DFT results

| compound | symmetry | system | experiment | functional | remark | result |
|---|---|---|---|---|---|---|
| Al5Ta24Se49 | No. 6 | - | - | r²SCAN+D4 | - | formation energy -0.91 eV per atom |
| MoSb2O8 | No. 4 | - | - | DFT (r2SCAN) | - | bulk modulus 105 GPa |
| Re4OsC2 | No. 194 | - | - | DFT (r2SCAN) | - | shear modulus 278 GPa; Young's modulus 683 GPa |
| CsAsS6 | No. 31 | face: (2 1 0) | - | r²SCAN+rVV10 | - | flatness of the equilibrium shape 1.03; share of the equilibrium shape on {210} 0.0 % |
| K2Y2Sc10Ge3S12 | No. 12 | - | - | DFT (r2SCAN) | - | density 3.42 g/cm³; cohesive energy 5.26 eV/atom; states at Fermi level 0.146 per eV per atom |
| SrZnO2 | Pnma | - | - | a hybrid's calculation of manganese's light (HSE06 ΔSCF on r²SCAN+U's structure, scaled to measurement) | - | energy of Mn²⁺'s emission 2.14 eV |
| CrFe2Co4Pt9 | No. 123 | - | - | DFT (r2SCAN) | - | shear modulus 97 GPa; Young's modulus 254 GPa |
| PrZnAsO | No. 129 | - | band gap = 1.9 eV (optical) | hybrid DFT (HSE06) | 4f levels left out | calculated least direct gap 1.52 eV |
| CuSe2 | Pnnm | (010) surface, slab: large | - | RPBE | - | adsorption energy of H by RPBE 0.44 eV; adsorption energy of CO by RPBE -0.05 eV; adsorption energy of H less that of CO by RPBE 0.48 eV |
| BaTa18Mo16As4 | No. 123 | - | - | r²SCAN+rVV10 | - | formation energy -0.31 eV per atom |
| ordered In2Se2.5S0.5 | No. 44 | - | - | r²SCAN+rVV10 | - | magnetic moment 0.00 μB per atom |
| GeNbSe | No. 12 | - | - | r²SCAN+rVV10 | - | formation energy -0.43 eV per atom |